Q: What does r2SCAN+D3(BJ) give for Ag2InBS4 (I-4, no. 82) (remark: without LO-TO splitting)?
A: The highest optical phonon frequency at Γ is 607 1/cm.

Q: What does HSE06 give for RbAlO2 (I-42d)?
A: The calculated band gap is 5.7 eV.

Q: What does LDA give for MnCo5P (P4/mmm, no. 123)?
A: The net spin moment is 0.3 Bohr magnetons per atom.

Task: estimate the PBEsol result for HgZn3S3Te (P3m1, no. 156) (remark: without LO-TO splitting).
Answer: highest optical phonon frequency at Γ 321 1/cm

Q: What does LDA give for BaPt2Cu3 (P6/mmm, no. 191)?
A: The formation energy from the elements is -0.3 eV per atom.

Task: estimate the HSE06 result for Zr2MoMg (P4/mmm).
Answer: calculated band gap 0.0 eV

Task: estimate the LDA (VWN) result for WMoPt2 (Pmm2).
Answer: DOS near E_F (about ±0.2 eV) 0.726 states/eV per atom and mean carrier speed at the Fermi energy 3.674 10⁵ m/s

Q: What does HSE06 give for Cu2ZnI2Cl2 (Cmm2, no. 35)?
A: The mean atomic volume is 27 Å^3/atom.

Q: What does PBEsol give for ZnN6 (C2, no. 5) (remark: doubtful)?
A: The electron effective mass is 1.41 m₀.

Task: estimate the SevenNet-0 (machine-learned potential) result for Sr2Bi2Se7 (Imma, no. 74) (remark: without LO-TO splitting).
Answer: highest optical phonon frequency at Γ 163 1/cm

Q: What does LDA give for HfRuNiAl (F-43m, no. 216)?
A: The formation energy from the elements is -0.7 eV per atom.

Q: What does PBEsol give for PdTe2 (P-3m1, no. 164) (-1% [11-20] uniaxial strain)?
A: The mean atomic volume is 24 Å^3/atom.
Measurements on unstrained PdTe2 (P-3m1) find a volume of 23.90 Å³/atom (113 K, diffraction).

Task: estimate the r2SCAN+rVV10+SOC result for LaH2I (P-3m1, no. 164).
Answer: electron effective mass 0.95 m₀

Q: What does LDA give for TiPtSi (F-43m, no. 216) (+1% (110) biaxial strain)?
A: The strain energy per atom is 2.889 meV atom⁻¹ and the average in-plane stress (tensile positive) is 3.079 GPa.

Q: What does r2SCAN give for V4NbSi4 (I4/m) (remark: without LO-TO splitting)?
A: The highest optical phonon frequency at Γ is 479 1/cm.

Q: What does rVV10 give for HfMo3S5Te3 (P3m1)?
A: The mean atomic volume is 22 Å^3/atom.

Q: What does LDA give for PbGe6Si (P3m1, no. 156)?
A: The DOS near E_F (about ±0.2 eV) is 0.157 states/eV per atom.

Q: What does HISS give for Y6Zn3AlGa2 (Immm, no. 71) (+2.4% [001] uniaxial strain)?
A: The mean atomic volume is 23 Å^3/atom.

Q: What does SOGGA give for KAgAlF6 (C2, no. 5)?
A: The mean atomic volume is 16 Å^3/atom.

Q: What does PET-OMAD-S (machine-learned potential) give for Hg4ZnS3Se2 (R3m)?
A: The C44 is 14.18 GPa, the ν (Hill average) is 0.368, the longitudinal wave speed c_L in a polycrystal is 3.271 km/s, the v_t (polycrystal) is 1.495 km/s and the Debye temperature from elastic constants is 170.8 K.

Q: What does PBEsol give for BaMg2Sb2 (P-3m1, no. 164)?
A: The relative energy E_rel (reference: I4/mmm structure) is -28.98 meV atom⁻¹.

Q: What does r2SCAN give for MoCu6Zn (P4/mmm)?
A: The theoretical density is 9.120 g cm⁻³, the mean nearest-neighbor separation is 2.557 Å, the lattice constant a is 3.754 Å, the unit cell dimension c is 7.012 Å and the ⟨d⟩ from the Cu site to its 12 NNs is 2.597 Å.

Task: estimate the PET-MAD-S 1.6 (machine-learned potential) result for Sn2PbSiO8 (Imm2, no. 44).
Answer: modulus of rigidity (Hill average) 84.08 GPa, Hill Young's modulus E_H 221.0 GPa, ν (Hill average) 0.314, longitudinal wave speed c_L in a polycrystal 6.539 km/s, v_t (polycrystal) 3.404 km/s and Debye temperature from elastic constants 503.1 K

Q: What does r2SCAN give for SrCaSb (I4/mmm, no. 139) (pressurized to 4 GPa)?
A: The lattice constant a is 4.728 Å, the unit cell dimension c is 16.89 Å, the theoretical density is 4.388 g cm⁻³, the mean nearest-neighbor separation is 3.255 Å, the smallest first-neighbour distance of calcium is 3.243 Å and the maximum first-shell Ca–neighbour separation r_max is 3.779 Å.